Simulation summary

* PtPdSi2 in P21/m: PET-OMat-S (machine-learned potential) compression modulus 157 GPa
* Lu4IrCuZn2 in R-3m, rhombohedral: SevenNet-l3i5 (machine-learned potential) compression modulus 84 GPa
* NbMo2 in P-3m1, trigonal: SevenNet-0 (machine-learned potential) compression modulus 236 GPa
* face-centered cubic platinum: PBEsol compression modulus 291 GPa [experimental value: bulk modulus = 278 GPa]
* Ni3GeSi2 in Pmmn, orthorhombic: PBE compression modulus 158 GPa
* Zn4S3O in P-43m, cubic: PBEsol+D3 compression modulus 105 GPa
* In3GaAlP5 in R3m, rhombohedral: PET-OMat-S (machine-learned potential) compression modulus 65 GPa
* HfTaB4 in Immm, orthorhombic: PBEsol compression modulus 293 GPa